M'-type yttrium tantalate | DFT (PBEsol) | cell volume per atom: 12.1 A^3/atom; vs experiment: volume = 12.25 Å³/atom (diffraction)
B2 MoW (Pm-3m) | EAM (force field) | cell volume per atom: 15.9 A^3/atom